Calculated properties

| Formula | Space group | Case | observed | Functional | Remark | Result |
|---|---|---|---|---|---|---|
| Fe$_2$AlB$_2$ MAB phase | - | (001) slab, top layer half a plane of AlB$_2$, then 2 Fe | - | r2SCAN | - | sphere-integrated magnetisation of the outermost iron atoms 1.77 Bohr magnetons |
| tetragonal CeIr$_2$Si | I4$_1$/amd, no. 141 | (103) slab, top layer Ce, then Ir, Ce and Si | - | r2SCAN | - | sphere-integrated magnetisation of the outermost cerium atoms 0.98 Bohr magnetons |
| rhombohedral Y$_2$Rh$_3$Pt | R$\bar{3}$m, no. 166 | (0001) slab, top layer half a plane of Pt, then Y | - | r2SCAN | - | out-of-plane displacement of outer platinum atoms (positive away from the slab centre) -0.03 angstrom |
| monoclinic TlH$_2$PO$_4$ | P2$_1$/c, no. 14 | (001) slab, top layer O, then H, O and Tl, from the bulk band edges | - | HSE06 | - | EA 2.48 eV |
| Li8Ta2O9 | P-1 | interstitial O, in the growth that favours it most | - | r2SCAN with HSE06 band edges | - | energy of defect formation with the Fermi level at the gap centre 1.07 eV |
| Sr2NdBiO6 | P21/c | (11-3) surface, ending in 3 O over O | - | r2SCAN | - | surface formation energy 1.10 J/m² |
| rhombohedral SrTiO$_3$ | R$\bar{3}$c, no. 167 | (10$\bar{1}$1) slab, top layer half a plane of SrO, then O, from the bulk band edges | SrTiO3 (cubic perovskite, Pm-3m): ionisation energy 7.5 eV ((001) face, photoelectron spectroscopy) | r2SCAN | - | ionisation energy 6.21 eV |
| orthorhombic Rb$_7$Au$_5$O$_2$ | Immm, no. 71 | (101) slab, top layer half a plane of Rb, then Au | - | r2SCAN | - | computed surface band gap 0.83 eV |
| Pt$_{0.867}$Ag$_{0.133}$S | P4$_2$/mmc, no. 131 | random alloy | - | r2SCAN | - | enthalpy of formation -0.46 eV atom⁻¹ |
| hexagonal WRh$_3$ | P6$_3$/mmc, no. 194 | (10$\bar{1}$1) slab, top layer 2 Rh, then WRh | - | r2SCAN | - | direction-averaged surface stress (tensile positive) 4.0 N/m |
| tetragonal Mg$_2$Pt | I4/mcm, no. 140 | dilute Cu solute | - | r2SCAN | it replaces Pt | dissolution energy at saturation 0.34 eV; misfit volume ΔV -3.9 Å³ per solute atom |
| orthorhombic BaAu$_2$GeS$_4$ | C222$_1$, no. 20 | (011) slab, top layer AuS, then 3 S, from the bulk band edges | - | r2SCAN | - | EA 4.27 eV |